DFT results

According to HSE, RbLiSe [P4/nmm, no. 129] has a calculated widest gap near the Fermi level of 3.316 eV and a calculated gap between filled and empty levels of 3.316 eV. At the PW91 level, a neutral missing O atom (v_O) (site 4 of 4) in Y2TaNbO8 [C2, no. 5] (24-atom cell) shows a calculated widest gap near the Fermi level of 2.746 eV and a calculated gap between filled and empty levels of 0.879 eV. At the TPSS level, Sr2H3I [P-3m1] shows a calculated widest gap near the Fermi level of 2.459 eV and a calculated gap between filled and empty levels of 2.459 eV. At the GGA-PBEsol level, a substitutional Hf impurity at the Sc site (Hf_Sc) in ScAgP2S6 [P-31c, no. 163] (1 in 4) shows a calculated widest gap near the Fermi level of 1.565 eV and a calculated gap between filled and empty levels of 0.000 eV. At the PBEsol0 level, FeMg3S8 [R-3, no. 148] shows a calculated widest gap near the Fermi level of 3.300 eV and a calculated gap between filled and empty levels of 3.300 eV. At the PBE+D3(BJ) level, 2H-WS2 [P63/mmc] shows a calculated widest gap near the Fermi level of 0.895 eV and a calculated gap between filled and empty levels of 0.895 eV. In experiments on it, the band gap is 1.4 eV (2H, bulk, indirect). At the GGA-PBE level, ordered Si0.5Ge0.5 [P1, no. 1] shows a calculated widest gap near the Fermi level of 0.518 eV and a calculated gap between filled and empty levels of 0.518 eV. Experimentally, Si0.5Ge0.5 (alloy, amorphous) has an optical gap of 1.43 eV (film, hydrogenated a-Si,Ge:H, about 50 at.% Ge, magnetron sputtered, Tauc plot). According to r²SCAN, ordered Ga0.5Al1.5O3 [R3, no. 146] has a calculated widest gap near the Fermi level of 5.647 eV and a calculated gap between filled and empty levels of 5.647 eV. When Ga0.5Al1.5O3 (alloy, R-3c) is measured, the band gap is 7.88 eV (film, XPS energy-loss onset). At the PBE+rVV10L level, a sheet of Ge4S2SeTe shows a calculated widest gap near the Fermi level of 0.929 eV and a calculated gap between filled and empty levels of 0.929 eV. At the r2SCAN0+D4 level, a substitutional Cu impurity at the Zn site (Cu_Zn) in α-PbO2-type zinc difluoride (25% Cu) (remark: doubtful) shows a calculated widest gap near the Fermi level of 6.043 eV. Experiment gives undoped ZnF2 (P42/mnm) a band gap of 7.0 eV. According to GGA-PBE, a substitutional As impurity at the O site (As_O) (site 1 of 3) in tantala (Ta2O5) [Pbam, no. 55] (1 in 20) has a calculated widest gap near the Fermi level of 0.930 eV and a calculated gap between filled and empty levels of 0.930 eV. Measurements on undoped Ta2O5 (phase not stated) find a band gap of 3.85 eV (crystalline). At the HSE level, ZrSnS2Se2 [P3m1, no. 156] shows a calculated widest gap near the Fermi level of 1.175 eV and a calculated gap between filled and empty levels of 1.175 eV. At the r²SCAN level, ordered Sn0.25Si0.25Ge0.5 [P-4m2, no. 115] shows a calculated widest gap near the Fermi level of 0.284 eV and a calculated gap between filled and empty levels of 0.284 eV. According to r2SCAN+D3(BJ), a substitutional Ge impurity at the P site (Ge_P) in zinc tin phosphide (ZnSnP2) [P-4m2, no. 115] (1 in 16) has a calculated widest gap near the Fermi level of 0.546 eV and a calculated gap between filled and empty levels of 0.000 eV. Experimentally, ZnSnP2 (chalcopyrite, I-42d) has a band gap of 1.45 eV (300 K, direct, undoped). At the PBE+U level, ordered Mg0.75Zn0.25O [Pm-3m, no. 221] shows a calculated widest gap near the Fermi level of 2.502 eV and a calculated gap between filled and empty levels of 2.502 eV. According to HSE06@PBE, a neutral missing O atom (v_O) in rutile germania [P42/mnm, no. 136] (24-atom cell) has a calculated widest gap near the Fermi level of 2.171 eV and a calculated gap between filled and empty levels of 2.171 eV. Experimentally, undoped GeO2 (rutile, P42/mnm) has a band gap of 4.6 eV.